Calculated properties

SnIn$_3$Cu$_4$ (space group Pmm2) by DFT-PBE => longest center-to-vertex distance in the Sn coordination polyhedron 2.826 Å
Al$_2$Au$_2$Th (space group P4/nmm) by DFT-PBEsol => elastic constant C$_{33}$ 170.1 GPa, elastic constant C$_{44}$ 65.56 GPa, Poisson's ratio (Voigt–Reuss–Hill average) 0.323, polycrystalline P-wave velocity 4.134 km/s, polycrystalline transverse sound velocity 2.115 km/s, Debye temperature from elastic constants 260.9 K
2H-AlN, under uniaxial strain of -0.5% in the [0001] direction by SevenNet-l3i5+D3(BJ) (machine-learned potential) => V/N 10 Å^3/atom [experiment: unstrained AlN (P63mc): volume 10.43 Å³/atom (diffraction)]
SnHf$_2$GeO$_8$ (space group Cm) by DFT-r2SCAN (remark: doubtful) => directional harmonic mean hole mass ⟨1/m$_h$*⟩⁻¹ 5.150 mₑ
NaCl-type CsF, +2% (001) biaxial strain by DFT-PBE (remark: without LO-TO splitting) => top zone-centre optical mode 116 1/cm [experiment: CsF (Fm-3m): highest zone-centre phonon 127 cm⁻¹ (film, far-infrared transmission)]
GaIn$_3$Te$_4$, two-dimensional structure, under an in-plane biaxial strain of -1.5% by PBE+D3(BJ) (remark: doubtful) => E$_{vac}$ − E$_{CBM}$ 4.0 eV
MoHfN$_2$ (space group P$\bar{6}$m2) by LAK (remark: doubtful: it includes the strain energy of another functional's geometry) => E$_f$ -1.0 eV per atom
Ta2S5 (space group Pmmn) by DFT-PBE (remark: doubtful: it relaxed to a cell whose proportions differ from the given one's by over 8%) => directional harmonic mean hole mass ⟨1/m$_h$*⟩⁻¹ 1.013 mₑ, G$_H$ 7.00 GPa, Hill-averaged Young's modulus 17.89 GPa, Poisson's ratio (Voigt–Reuss–Hill average) 0.278, polycrystalline P-wave velocity 2.351 km/s, polycrystalline transverse sound velocity 1.304 km/s
ilmenite TiNiO$_3$, -2.4% (0001) biaxial strain by DFT-PBE => net spin moment 0.4 μB per atom [experiment: unstrained TiNiO3 (R-3): saturation moment per atom 0.446 μB (in a saturating field, 1.5 K, pulsed-field magnetisation)]
NbTiSr$_2$Se$_6$ (space group P$\bar{3}$m1) by DFT-PBE => lowest zone-center optical phonon frequency (negative if imaginary) -82.16 1/cm
InLiBr$_4$ (space group P3m1) by PBE+D3(BJ) => V/N 25 Å^3/atom
In$_2$Mn$_3$Re$_3$C$_2$ (space group P4mm), -0.5% (110) biaxial strain by DFT-PBEsol (remark: not the ground state) => net spin moment 0.6 μB per atom
FeCl$_3$, two-dimensional structure by DFT-PBE => net spin moment 0.0 μB per atom
AlRhMnTa (space group F$\bar{4}$3m), fixed TaMnCoAl cell by DFT-PBE => compression modulus 301 GPa
WMo3S8 (space group P-6m2), -0.8% biaxial strain in the (0001) plane by rVV10 => computed band gap 0.8 eV
Sn$_2$In$_3$ (space group Fmmm), +2.4% (001) biaxial strain, out-of-plane dimension fixed by DFT-PBEsol => density of states within about 0.2 eV of the Fermi energy 0.528 states/eV per atom, average in-plane normal stress (+ tensile, − compressive) 2.074 GPa
β-Nb$_2$N by DFT-PBEsol => V/N 13 Å^3/atom
AlB$_7$N$_8$ (space group Fmm2) by r2SCAN+rVV10 => computed band gap 4.3 eV
YCs$_3$Br$_6$ (space group Fm$\bar{3}$m) by DFT-r2SCAN => computed direct gap E$_g$,dir 4.772 eV
tetragonal perovskite MnCaO$_3$ by DFT-PBE (remark: doubtful) => average electron effective mass 0.37 mₑ
L11 PtCo (space group R$\bar{3}$m) by DFT-PBEsol => intraband plasma frequency ω$_p$ (E ∥ c) 5.514 eV, direction-averaged ρλ 6.064 10⁻¹⁶ Ω m², basal-plane resistivity scaling figure of merit (ρ$_{0λ}$) 5.219 10⁻¹⁶ Ω m², ρλ product along [001] 8.965 10⁻¹⁶ Ω m²
Li2O (space group Fm-3m), +3.6% biaxial strain in the (001) plane by DFT-PBE => energy relative to the unstrained structure 12.70 meV per atom, average in-plane normal stress (+ tensile, − compressive) 6.983 GPa
SiO2 (space group Fddd), +1% biaxial strain in the (001) plane by DFT-PBEsol => V/N 14 Å^3/atom [experiment: unstrained SiO2 (P3221): volume 12.58 Å³/atom (298 K, diffraction)]
Mn3FeAs4 (space group Pm) by DFT-PBE => E$_f$ -0.2 eV per atom
Al$_2$GaInO$_6$ (space group R3), -1% (10$\bar{1}$0) biaxial strain by DFT-PBE => average electron effective mass 0.28 mₑ
IrCoNiAl3 (space group P3m1) by DFT-r2SCAN => computed band gap 0.0 eV
chalcopyrite InAgTe$_2$ by PBEsol+D3 (remark: doubtful: the gap is so narrow that the bands may be crossed or inverted) => computed direct gap E$_g$,dir 0.139 eV [experiment: smallest direct gap 1.12 eV (300 K, absorption)]
InAg (space group P3m1), +1.6% (0001) biaxial strain by SCAN (remark: doubtful: the k-mesh, or the interpolation on it, may be too coarse) => density of states within about 0.2 eV of the Fermi energy 0.326 states/eV per atom
cubic TiBaO$_3$ (space group Pm$\bar{3}$m) by DFT-PBEsol => computed band gap 1.8 eV [experiment: band gap 3.41 eV (thermal gap from high-temperature equilibrium conductivity (above 600 C), conductivity minimum vs PO2)]
C15 HfZn2 (space group Fd-3m), +1.5% shear strain between [001] and [110] by revPBE => computed band gap 0.0 eV [experiment: unstrained HfZn2 (cubic Laves, MgCu2 type, Fd-3m): band gap 0 eV (a metal, no gap)]
cubic perovskite AlLaO$_3$, +2% (001) biaxial strain by GW (G0W0@PBE) => computed direct gap E$_g$,dir 4.622 eV [experiment: unstrained AlLaO3 (perovskite, R-3c): band gap 5.6 eV]
CdLi$_2$GeO$_4$ (space group C2/m) by PBEsol+D3(BJ) => directional harmonic mean hole mass ⟨1/m$_h$*⟩⁻¹ 1.443 mₑ